Computed values

PBE run on NbNiB2 (space group Pnma), no spin finished: density = 7.20 g/cm³, cohesive energy = 6.39 eV/atom, states at Fermi level = 0.37 per eV per atom
r2SCAN run on LaAl2 (space group I41/amd) finished: density = 4.16 g/cm³, energy above competing phases = 38 meV/atom, cohesive energy = 4.21 eV/atom, states at Fermi level = 0.70 per eV per atom [expt.: LaAl2 (Fd-3m): density 4.74 g/cm³ (X-ray density)]
r2SCAN run on La3Mn2Ga3O12 (space group No. 146) finished: volume = 11 Å³/atom
HSE06 run on CdI2-type manganous iodide finished: formation energy = -0.9 eV/atom [expt.: formation enthalpy -58 kcal/mol (298 K)]
PBEsol run on rhombohedral TmOF finished: formation energy = -4.0 eV/atom
r2SCAN+rVV10 run on RbAg2EuTe4 (space group P4mm) (remark: the magnetic order is undecided) finished: largest atomic moment = 6.82 μB, magnetisation = 0.33 T, size of the spin polarisation at Fermi level = 82 %, lead of parallel spins over the best other order = 0.0 meV per magnetic atom
r2SCAN+U run on α-lithium iron(II) phosphate finished: magnetic moment = 0.0 μB/atom [expt.: saturation moment per atom 0.6286 μB (orthorhombic olivine, single crystal, in a saturating field, 5 K, pulsed-field magnetization)]
r2SCAN+rVV10 run on GeHCl3 (space group No. 62) finished: volume = 24 Å³/atom